DFT results

H6InTl (Fm-3m) was studied in r²SCAN, where its theoretical E_g equals 0.00 eV.

Cl5Sb (P63/mmc) was studied in vdW-DF-cx, where its theoretical direct band gap equals 1.827 eV.

Within WC, Ca2FeMoO6 (I4/m) (same cell size and shape as Sr2FeMoO6) is found to have a DOS near E_F (about ±0.2 eV) of 0.207 states/eV per atom, a spin polarisation of the electronic states near the Fermi level of -100 % and a maximum local spin moment of 3.696 μ_B. In experiments on unstrained Ca2FeMoO6 (P21/c), the ordered moment is 4 μB (for Fe, neutron diffraction).

HfS8Ti3 (R-3m) was studied in r2SCAN+D3(BJ), where its mean atomic volume equals 20.4 A^3/atom.

Within vdW-DF3-opt1, C2H3As (Cmc21) is found to have a mean atomic volume of 13.0 A^3/atom.

Cd4Pb4S7Se (P3m1) was studied in r²SCAN, where its mean atomic volume equals 30.4 A^3/atom.

C26H16O2 (P21/c) was studied in HSE06+D3, where its theoretical E_g equals 2.64 eV.

Within HSE06+D3, C2F4 (P21/c) is found to have an a of 4.474 angstrom, a b-axis lattice constant of 6.224 angstrom, a c lattice constant of 6.319 angstrom, a theoretical density of 2.148 g/cm³, an avg. NN distance r_NN of 1.318 angstrom and an angle β between the conventional lattice vectors a and c of 118.5 degrees.

Within r²SCAN, CuTi3 (Pm-3m) is found to have a mean atomic volume of 15.6 A^3/atom. Experiment gives CuTi3 (P4/mmm) a volume of 15.53 Å³/atom (diffraction).

Within HSE, Al3BaMg (I-4m2) is found to have a mean atomic volume of 25.1 A^3/atom.

Within GGA-PBEsol, Hf3TiN2 (Amm2) (-0.5% biaxial strain in the (001) plane) is found to have a mean atomic volume of 14.2 A^3/atom.

Within optPBE-vdW, CoFeNi2 (I4/mmm) is found to have a magnetic moment of 1.39 μ_B/atom.